DFT results

Calculations on the (110) face of Mo (molybdenum) (17.9-Å-thick slab) with PW91 yield a work function Φ of 4.21 eV. When it is measured, the work function is 4.95 eV ((110) face).
With optB86b-vdW, we obtain for the (010) face of orthorhombic PdNiSi2 (Pmn21, no. 31) (21.5-Å-thick slab) a work function Φ of 4.93 eV.
Calculations on the (11-20) surface of Li4Ag2PbBi (R3m) (4.7 Å film) with r²SCAN+SOC yield a work function Φ of 3.70 eV.
With DFT-PBE, we obtain for the (100) face of monoclinic TiNbGe2Si2 (C2, no. 5) (4.3-Å-thick slab) a work function Φ of 4.23 eV.